Calculated properties

HSE gives tetragonal Co3RuSc4 (P4/mmm) (remark: doubtful: it includes the strain energy of another functional's geometry) a formation energy of -0.35 eV/atom. SevenNet-0 (machine-learned potential) predicts that orthorhombic HfO6TaZr (Cmmm) has a formation energy of -3.06 eV/atom. r²SCAN predicts that Ruddlesden-Popper Ba4S10Zr3 (I4/mmm) has a formation energy of -2.19 eV/atom. HSE gives cubic AgScZn2 (Fm-3m) (remark: doubtful: it includes the strain energy of another functional's geometry) a formation energy of -0.26 eV/atom. GGA-PBEsol predicts that SnVPt2Se8 (P2/m) (remark: doubtful: it includes the strain energy of another functional's geometry) has a formation energy of -0.39 eV/atom. r²SCAN gives pyrochlore Bi2Sn2O7 (Fd-3m) a formation energy of -1.65 eV/atom. PET-OMAD-S (machine-learned potential) predicts that tetragonal Ta4V5 (I4/mmm) has a formation energy of 0.02 eV/atom. RPA@r2SCAN predicts that CaHF (P4/nmm) has a formation energy of -2.40 eV/atom. GGA-PBEsol predicts that tetragonal Cu4O5U (I4/m) has a formation energy of -1.23 eV/atom. PET-MAD-S 1.6 (machine-learned potential) predicts that TaNbW4 (C2/m) has a formation energy of -0.06 eV/atom. rMS-RPBEl predicts that monoclinic AlInS8W2 (C2/m) (C2/m order with 0% unlike pairs) (remark: doubtful: it includes the strain energy of another functional's geometry) has a formation energy of -0.37 eV/atom. WC gives monoclinic PdPt2Se5Te (Cm) a formation energy of -0.38 eV/atom. GGA-PBEsol gives trigonal As2Cu2Th (P-3m1) a formation energy of -0.64 eV/atom. GGA-PBEsol predicts that orthorhombic B2Ni5 (Cmmm) has a formation energy of -0.14 eV/atom. r2SCAN+rVV10 predicts that Ni3CuSn3 (Cm) has a formation energy of -0.07 eV/atom. GGA-PBEsol predicts that CsHg2InTe4 (I222) has a formation energy of -0.40 eV/atom. rev-vdW-DF2 gives monoclinic FSeY (C2/m) a formation energy of -2.92 eV/atom. HSE gives trigonal HfS3SnTe (P3m1) (remark: doubtful: it includes the strain energy of another functional's geometry) a formation energy of -0.92 eV/atom. GGA-PBEsol predicts that orthorhombic BaO5PdSr2 (Immm) has a formation energy of -2.15 eV/atom. GGA-PBEsol predicts that orthorhombic AlAsCo2Ta2 (Ama2) has a formation energy of -0.48 eV/atom. rev-vdW-DF2 gives hexagonal Al3B3Ga2P8 (P-6m2) a formation energy of 0.17 eV/atom. Experimentally, ClCsO3 (R3m) has a formation enthalpy of -411.7 kJ/mol (298.15 K, National Bureau of Standards evaluation of thermochemical measurements). SCAN gives rhombohedral ClCsO3 (R3m) a formation energy of -0.90 eV/atom. r²SCAN predicts that tetragonal Cd2Mg3Te6Zn (P-4m2) has a formation energy of -0.80 eV/atom. SCAN predicts that LaPdIn2Si (I4mm) (remark: doubtful: it includes the strain energy of another functional's geometry) has a formation energy of -0.73 eV/atom.